Simulation summary

| formula | symmetry | system | method | theoretical band gap [eV] | measured |
|---|---|---|---|---|---|
| Zr$_6$CBi | R$\bar{3}$ | - | PBEsol | 0.0 | - |
| C18H10Cl2Sb2O4 | P21/c | - | HSE06+D3(BJ) | 0.0 | - |
| Hf5CN4 | R-3m | - | PBEsol | 0.0 | - |
| Ti4Ni5Ga | P4/mmm | - | HSE06 | 0.0 | - |
| SrMg2Hg2 | I4/mmm | +0.8% biaxial strain in the (100) plane | HISS | 0.0 | - |
| VCrGaC | P3m1 | ordered P3m1 structure with 17% unlike-atom pairs | PBEsol | 0.0 | - |
| C$_{18}$H$_{16}$N$_2$O$_4$ | P$\bar{1}$ | - | DD-RSH-CAM | 4.9 | - |
| Sc$_3$CoIn$_2$ | P4/mmm | - | TASK | 0.0 | - |
| CaMg2Au2 | I4/mmm | on the lattice of BaMg2Au2 | PBEsol | 0.0 | - |
| In$_3$S$_4$ | C2/m | - | revTPSS | 0.0 | - |
| FeGa4Al | I4/mcm | +3% uniaxial strain along [110], other dimensions held | r2SCAN | 0.0 | - |
| TaV$_8$Mo | C2/m | - | HSE06 | 0.0 | - |
| α-strontium metasilicate | - | - | PBEsol | 4.6 | - |
| caesium hexafluorobromate | R$\bar{3}$m | - | AM05 | 3.8 | - |
| layered hexagonal MgMoN$_2$ | - | [11$\bar{2}$0], [0001] shear strain component = +1.5% | DD-RSH-CAM | 1.3 | - |
| CsKTi$_2$O$_{12}$I$_2$ | C2 | biaxially strained by +1.6% in the (001) plane | HSE06 | 3.8 | - |
| La$_2$Y$_4$Li$_5$Cu | I4/mmm | - | PBEsol | 0.0 | - |
| In$_4$GaAs$_5$ | I$\bar{4}$ | - | HSE06 | 0.5 | In0.8Ga0.2As (alloy, zinc blende, F-43m): band gap = 0.51 eV (film, 300 K, photoluminescence) |
| SrPb$_2$Br$_6$ | R$\bar{3}$m | cell parameters taken from CaPb$_2$Br$_6$ | r²SCAN+rVV10 | 3.0 | - |
| Cu$_2$HgSnSe$_4$ | Pmm2 | - | HSE06 | 0.0 | Cu2HgSnSe4 (tetragonal, I-42m): band gap = 0.17 eV |
| CeBiTe | P4/nmm | - | r²SCAN+SOC | 0.0 | - |
| CrB-type scandium monosilicide | - | - | SCAN | 0.0 | band gap = 0 eV (metallic, no gap) |
| Au$_5$NiP | P4/mmm | - | LAK | 0.0 | - |
| CsAgBr$_2$I | I4/mmm | - | WC | 0.0 | - |